Computed values

With evGW0@r2SCAN, we obtain for SnO2 (tin dioxide) [I4/m] a calculated minimum direct band gap of 4.230 eV. Experiment gives SnO2 (rutile, P42/mnm) a band gap of 3.7 eV.
With HSE12s, we obtain for Ba3As2O8 [R-3m] a calculated minimum direct band gap of 6.848 eV.
With DFT-LDA, we obtain for MgNb2S4 [Imm2] (at 4 GPa) (remark: doubtful: the gap is so narrow that the bands may be crossed or inverted) a calculated minimum direct band gap of 0.498 eV.
With DFT-LDA, we obtain for BaCa3Te4 [Cmmm] a calculated minimum direct band gap of 1.395 eV.
With PBEsol0, we obtain for Cd5Se4Te [R3m] a calculated minimum direct band gap of 1.433 eV. In experiments on CdSe0.8Te0.2 (alloy, P63mc), the band gap is 1.56 eV (film, optical absorption).
Calculations on La2S2Te [R3m] with r2SCAN+D3(BJ) yield a calculated minimum direct band gap of 1.949 eV.
Calculations on Na2LiCu3C6 [R32] with mTASK yield a calculated minimum direct band gap of 2.469 eV.
With HSEsol, we obtain for In5Al3P4Sb4 [R3m] (+0.8% biaxial strain parallel to (0001)) a calculated minimum direct band gap of 0.229 eV, a strain energy of 1.455 meV atom⁻¹ and a mean in-plane stress (negative in compression) of 1.041 GPa.
With M06-SX, we obtain for Hf3ZrO8 [P-42m] a calculated minimum direct band gap of 6.801 eV.
With HSE, we obtain for In2Al5P6As [R3m] (+0.75% biaxial strain parallel to (11-20)) a calculated minimum direct band gap of 2.651 eV, a strain energy of 1.288 meV atom⁻¹ and a mean in-plane stress (negative in compression) of 1.256 GPa.
With r²SCAN, we obtain for Al2NbVO8 [Pmma] ((001) in-plane biaxial strain of +2.4%, no out-of-plane cell relaxation) a calculated minimum direct band gap of 3.195 eV.
With HSE, we obtain for double perovskite Sr2AlTaO6 [Fm-3m] (+1.5% biaxial strain in the (110) plane, other dimensions held) a calculated minimum direct band gap of 4.680 eV and an optical transition energy (median) of 10.38 eV.
With GW (G0W0 from r2SCAN), we obtain for Ti2N2S [Cmc21] (-2% axial strain in the [001] direction) a calculated minimum direct band gap of 2.738 eV.
With TASK, we obtain for In3AlGa2P3Sb3 [P31m] a calculated minimum direct band gap of 0.816 eV.
With sX-LDA, we obtain for Li2RaPbSe4 [I-42m] a calculated minimum direct band gap of 1.301 eV and a hole effective mass (harmonic mean over directions) of 0.727 m_0.
With TM, we obtain for LaInS2 [R-3m] (at 1.5 GPa) a calculated minimum direct band gap of 1.589 eV.
Calculations on Al6N5Sb [R3] with HSE yield a calculated minimum direct band gap of 2.237 eV, a Voigt–Reuss–Hill shear modulus of 81.89 GPa, an isotropic Young's modulus in the Voigt–Reuss–Hill (VRH) scheme of 208.3 GPa, an elastic stiffness constant C11 of 271.3 GPa, an elastic stiffness constant C12 of 103.3 GPa and an elastic stiffness constant C13 of 82.85 GPa.
Calculations on Zn2Pb3SnS6 [P3m1] with N12-SX (remark: doubtful: the gap is so narrow that the bands may be crossed or inverted) yield a calculated minimum direct band gap of 0.879 eV.
Calculations on SrTiPb2O6 [P4mm] with TASK yield a calculated minimum direct band gap of 2.143 eV.
Calculations on C14H12N2O4 [P-1] (-1.6% biaxial strain in the (001) plane) with DD-RSH-CAM yield a calculated minimum direct band gap of 5.863 eV.
With GGA-PBEsol, we obtain for Ba2CuInO3S [P4/nmm] a calculated minimum direct band gap of 0.539 eV.
Calculations on YAgSn2S4 [P2/m] with M11 yield a calculated minimum direct band gap of 5.428 eV.
With PBEsol0, we obtain for Pb3Nb2O8 [R-3m] (on the lattice of Ba3Nb2O8) a calculated minimum direct band gap of 5.053 eV.
Calculations on SrNb2O6 (strontium metaniobate) [P-31m] with HSE yield a calculated minimum direct band gap of 5.408 eV and an optical transition energy (median) of 9.842 eV. In experiments on SrNb2O6 (P21/c), the band gap is 4.18 eV (powder, UV-vis diffuse reflectance absorption edge).